Calculations on MgAgZn2 (space group #123) with SevenNet-0 (machine-learned potential) yield a volume of 16.7 Å³ per atom.
With HSE06, we obtain for Mg5VO6 (space group #12) a volume of 9.4 Å³ per atom.
With HSE06+D3, we obtain for SnCl3Br (space group #31) (at 4.5 GPa) a volume of 26.0 Å³ per atom.
With r2SCAN, we obtain for K2SrIn (space group #123) a volume of 51.0 Å³ per atom.
With HISS, we obtain for L12 TaIr3 (space group #221) (at 8 GPa) a volume of 14.2 Å³ per atom. Experiment gives TaIr3 (Pm-3m) at ambient pressure a volume of 14.70 Å³/atom (diffraction).
Calculations on zinc-blende BeO with rSCAN yield a volume of 6.8 Å³ per atom. Measurements on BeO (P63mc) find a volume of 6.90 Å³/atom (diffraction).
Calculations on CuFe2IO6 (space group #146) with SevenNet-0 (machine-learned potential) yield a volume of 11.6 Å³ per atom.
Calculations on CdZnS2 (space group #26) with PET-OMat-S (machine-learned potential) yield a volume of 23.0 Å³ per atom.
With BEEF-vdW, we obtain for YZn3Al2 (space group #191) a volume of 18.0 Å³ per atom.
With PET-OMat-S (machine-learned potential), we obtain for Y3Sc2InN6 (space group #156) a volume of 13.4 Å³ per atom.
Calculations on Ta2WSiC4 (space group #156) (ε_biax = +0.8% in the (0001) plane) with HSE06 yield a volume of 12.9 Å³ per atom.
With PBEsol, we obtain for InAl4As4Bi (space group R3m) a volume of 25.5 Å³ per atom.
Calculations on CdLa3O (space group #221) with AM05 yield a volume of 25.2 Å³ per atom.
Calculations on SiGe (space group #166) with SCAN yield a volume of 21.3 Å³ per atom.
With PET-OMat-S (machine-learned potential), we obtain for B4AsP3 (space group #215) a volume of 12.3 Å³ per atom.
Calculations on BaSrPtSi (space group #160) with PBEsol yield a volume of 33.4 Å³ per atom.